With r²SCAN, we obtain for S-site Te (TeS) (next to 2 Sn and 1 Zr) in ZrSn3S4Se4 [C2/m] (1 in every 8 substituted) a calculated HOMO-LUMO gap of 0.144 eV.
Calculations on Hf2Se3Te [C2/m] with r2SCAN+D3(BJ) yield a lattice constant a of 26.54 Å, a lattice constant b of 3.797 Å and a length of lattice vector c of 6.582 Å.
Calculations on Bi-site Zr (ZrBi) (site 2 of 2) in strontium bismuth oxide (SrBi2O4) [C2/m] (1 in every 8 substituted) with MGGAC (remark: doubtful: differences from other cells or methods may come from unequal k-meshes, smearings or other settings) yield a largest local spin magnetic moment μ_spin of 0.371 μ_B.
With HSE06, we obtain for the (100) face of AgSbS [Pnma] (12.3 Å thick film) an electron affinity χ of 4.19 eV.
Calculations on intermetallic MgCu4Bi [F-43m] with r2SCAN+rVV10 yield a formation energy from the elements of 0.01 eV/atom.
With HSE06, we obtain for a (100)-oriented film of barium arsenide (Ba2As) (about 10 Å thick, with calcium in place of the outermost barium) a vacuum work function of 1.94 eV.
Calculations on intermetallic CrNi5 [P-62m] with SevenNet-l3i5 (machine-learned potential) (remark: without LO-TO splitting) yield a highest-frequency Γ mode without LO–TO splitting of 307 cm⁻¹.
With SCAN+rVV10, we obtain for the (100) face of hafnium silicide (Hf3Si) [I4/mmm] (4.1 Å thick film) a vacuum work function of 3.93 eV.
Calculations on the (100) face of calcium gold silicide (CaAu2Si2) [I4/mmm] (12.9 Å thick film) with PBEsol yield a vacuum work function of 4.35 eV.
Calculations on the (11-20) face of thallium nickel gallium fluoride (TlNiGaF6) [P312] (10.4 Å thick film) with r2SCAN+rVV10 yield an electron affinity χ of 4.16 eV.
With HSE06, we obtain for a neutral Ag-on-Cu antisite defect (AgCu) (4-fold site) in strontium silver copper arsenide (Sr2AgCu3As4) [P-4m2] (30-atom supercell, referenced to the pure elements) (remark: doubtful: it includes the strain energy of another functional's geometry) a defect formation energy of 0.10 eV.
Calculations on hafnium tantalum niobium carbide (Hf4Ta2NbC7) [C2/m] with PET-MAD-S 1.6 (machine-learned potential) yield a formation energy from the elements of -0.98 eV/atom.
With PBEsol0, we obtain for SrGe2Sb2 [C2/m] a calculated E_gap of 0.20 eV.
Calculations on zirconium tantalum molybdenum carbide (ZrTa2MoC3) [Cm] with HSE06 yield a calculated E_gap of 0.00 eV.
As measured, NbRh (P4/mmm) has a volume of 15.38 Å³/atom (diffraction). Calculations on NbRh [Pmma] with r²SCAN yield a V/N of 15.6 Å3/atom.
With LDA, we obtain for the (0001) face of intermetallic TiZn6 [R-3m] (20.7 Å thick film) a vacuum work function of 2.98 eV.
Calculations on a neutral La-on-In antisite defect (LaIn) in intermetallic SrLaAuIn [F-43m] (32 atoms/cell) with PBEsol yield a density of states N(E) averaged over approximately EF ± 0.4 eV of 0.726 states/eV per atom.
With EV93, we obtain for the (100) face of YSeF [P4/nmm] (11.5 Å thick film) a valence band maximum below the vacuum level of 4.99 eV.
With PBEsol, we obtain for a neutral missing Nb atom (VNb) in niobium fluoride (Nb2F5) [Im-3m] (Nb-rich case, periodic cell with 42 atoms) a defect formation energy of 3.89 eV.
Calculations on Zn substituting for Ir in Y3Ir2AgIn3 [P31m] (1 in 6) with mTASK yield a density of states N(E) averaged over approximately EF ± 0.4 eV of 0.486 states/eV per atom.
With r²SCAN, we obtain for a neutral In-on-Ga antisite defect (InGa) (site 1 of 2) in indium gallium phosphide (InGa2P3) [R3] (24-atom supercell, referenced to the pure elements) a defect formation energy of 0.54 eV.
Calculations on a neutral P-on-As antisite defect (PAs) in Ta5As2P3 [P-6m2] (30 atoms/cell) with rev-vdW-DF2 yield a density of states N(E) averaged over approximately EF ± 0.4 eV of 0.190 states/eV per atom.
With rev-vdW-DF2, we obtain for the neutral Sn self-interstitial (Sn_i) in intermetallic BaCuSn [P63/mmc] (24 atoms/cell) (remark: doubtful: a label or description may not fit the structure that was computed) a density of states N(E) averaged over approximately EF ± 0.4 eV of 0.581 states/eV per atom.
With r2SCAN+D3(BJ), we obtain for Y2ScH3I6 [Cm] (remark: doubtful) a conduction-band effective mass of 1.73 m_e.
Calculations on a freestanding sheet of TeS2 [C2] (4 layers thick) with sX-LDA yield an electron affinity χ of 4.14 eV.
Calculations on O-site H (HO) (site 1 of 3) in θ-Al2O3 [C2/m] (8.33% H doping) with r2SCAN+D3(BJ) yield a net magnetic moment of the simulation cell (spin only) of 1 μ_B and a largest local spin magnetic moment μ_spin of 0.090 μ_B.
Calculations on Be2Cd2SnPb3As8 [C2] with PET-OMAD-S (machine-learned potential) yield a formation energy from the elements of 0.02 eV/atom.
Calculations on a neutral missing Sn atom (VSn) in intermetallic Sc6AlSn [P4/mmm] (32-atom supercell, referenced to the pure elements) with SevenNet-0 (machine-learned potential) yield a defect formation energy of 3.24 eV.
Calculations on the (110) face of intermetallic Fe4GaAl5 [P4/mmm] (6.2 Å thick film) with HSE12 (remark: doubtful) yield a vacuum work function of 4.24 eV.
Calculations on the (100) surface of Sc5SbSe5 [C2/m] (5.8 Å film) with TM (remark: doubtful: it includes the strain energy of another functional's geometry) yield a surface energy σ of 1.52 J m-2.
Calculations on the (100) face of tin mercury sulfide (SnHgS2) [P-1] (7.5 Å thick film) with HISS (remark: doubtful) yield a vacuum work function of 5.08 eV.
Calculations on the (001) face of calcium zinc oxide (CaZnO2) [Pnma] (5.3 Å thick film) with rigid-ion Morse (force field) yield a surface energy σ of 1.26 J m-2.